Calculated properties

| Crystal | Space group | System | Functional | Result | lab value |
|---|---|---|---|---|---|
| monoclinic TlNbOBr4 | No. 5 | (010) plane strained biaxially by -0.8% | r2SCAN+rVV10 | a-axis length 12.96 Å; b-axis lattice constant 3.981 Å; unit-cell parameter c 7.604 Å; D_calc 5.619 g cm⁻³; mean NN distance 2.437 Å; distance from bromine to the closest atom in its first coordination shell 2.548 Å | TlNbOBr4 (C2): a = 13.049, b = 4.027, c = 7.706 Å (crystal structure determination, on the paper's own axes) |
| Nb2BiN6 | C2/m | on the lattice of Nb2BiO6 | OFR2 | electronic DOS in a window of about ±0.2 eV centered on the Fermi energy 0.984 states/eV per atom | - |
| monoclinic Sn3SSeTe | No. 8 | lattice fixed to that of Ge3SSeTe | DFT-PBEsol | mean NN distance 2.786 Å; mean distance d_avg of the 6 nearest atoms from the Sn site 2.828 Å | - |
| high tridymite (SiO2) | - | +1.5% [11-20]/[0001] shear strain | BKS (force field) | E(ε) − E(0) 0.558 meV/atom; τ 0.704 GPa | - |